{"compound": "rhombohedral LiO6Pb2Sc", "space_group": "No. 146", "system": "In_Pb defect (site 1 of 2), 7.14% In-doped", "method": "DFT-r2SCAN", "cell length a [Å]": 5.455, "unit cell dimension c [Å]": 14.59, "average distance from the dopant site to its 6 nearest neighbors [Å]": 2.183, "volumetric strain based on volume per atom [%]": -0.174}
{"compound": "orthorhombic HfNb2O8Ti(010) surface", "space_group": "No. 44", "system": "thickness t = 10.1 Å", "method": "HISS", "remark": "doubtful: it includes the strain energy of another functional's geometry", "surface energy σ [J/m2]": 0.6}
{"compound": "WCrB", "space_group": "Immm", "system": "(100) surface, 6.1 Å film", "method": "TASK", "WF [eV]": 3.8}
{"compound": "monoclinic As5Ga2In6Sb3", "space_group": "No. 8", "system": "P_Sb defect (site 2 of 3), 1 out of 6", "method": "PET-OMAD-S+D3(BJ) (machine-learned potential)", "ΔE_sub [eV]": -0.2}
{"compound": "TaPdTe5", "space_group": "Cmcm", "system": "sheet, 2 layers", "method": "HSE06+D3(BJ)", "calculated bandgap [eV]": 0.0, "observed": "bulk TaPdTe5 (layered orthorhombic, Cmcm): band gap = 0 eV (metallic, no gap)"}
{"compound": "orthorhombic SeSi2", "space_group": "No. 63", "system": "2D slab, number of layers: 1", "method": "DFT-HSE06", "calculated bandgap [eV]": 0.8}
{"compound": "rhombohedral La2PTe(11-20) surface", "space_group": "No. 160", "system": "thickness t = 4.2 Å", "method": "DFT-HSE06", "remark": "doubtful: it includes the strain energy of another functional's geometry", "surface energy σ [J/m2]": 0.8}
{"compound": "Sn2InSbSe5", "space_group": "Cmc21", "method": "rVV10", "remark": "without LO-TO splitting", "top zone-centre optical mode [cm-1]": 225}
{"compound": "orthorhombic AsCrSe", "space_group": "No. 29", "system": "As_i× defect, simulation box of 24 atoms", "method": "LDA+U", "remark": "doubtful: the moment doesn't fit the electron count, so bands are partly filled on this k-mesh", "total spin magnetic moment of the cell [μ_B]": 24.65, "maximum local spin moment [μ_B]": 3.423}
{"compound": "tetragonal HfRhScZn", "space_group": "No. 99", "system": "In_Zn defect, 1 out of 8", "method": "DFT-PBEsol", "ΔE_sub [eV]": 0.1}
{"compound": "MoTe2 (molybdenum ditelluride)", "system": "2D slab", "method": "HSE06+SOC", "calculated maximum gap around the Fermi energy [eV]": 1.312, "calculated energy separation between the highest filled and lowest empty states [eV]": 1.312}
{"compound": "trigonal AtCoO6Pb", "space_group": "No. 149", "method": "DFT-r2SCAN", "average electron effective mass [m₀]": 0.86}
{"compound": "tetragonal CaCoF4(001) surface", "space_group": "No. 88", "system": "thickness t = 5.5 Å", "method": "DFT-HSE06", "surface energy σ [J/m2]": 0.5}
{"compound": "tetragonal Au6Cu", "space_group": "No. 139", "method": "EAM (force field)", "Poisson's ratio (Voigt–Reuss–Hill average)": 0.409, "speed of sound (longitudinal, polycrystalline) [km/s]": 3.302, "transverse elastic wave velocity in the polycrystal [km/s]": 1.296, "elastic-constant Debye temperature TD [K]": 172.6}
{"compound": "tetragonal IPdTe(001) surface", "space_group": "No. 131", "system": "thickness t = 8.4 Å", "method": "r2SCAN+SOC", "remark": "doubtful: it includes the strain energy of another functional's geometry", "surface energy σ [J/m2]": 0.2}
{"compound": "Ti6WAl5", "space_group": "Cmmm", "method": "DFT-PBEsol", "ΔEf [eV atom⁻¹]": -0.3}